- ordered Cd0.75Hg0.25S0.5Se0.5 in R3m, No. 160, biaxially strained by +0.8% in the (11-20) plane: Stillinger-Weber (force field) strain-induced change in total energy 1.180 meV/atom, avg. in-plane stress (+ = tension) 0.901 GPa
- ReSTe in F-43m, No. 216, biaxially strained by +2% in the (111) plane: DFT-PBEsol volume per atom 22 Å^3/atom; vs observed: unstrained ReSTe (F-43m): volume 21.19 Å³/atom (diffraction)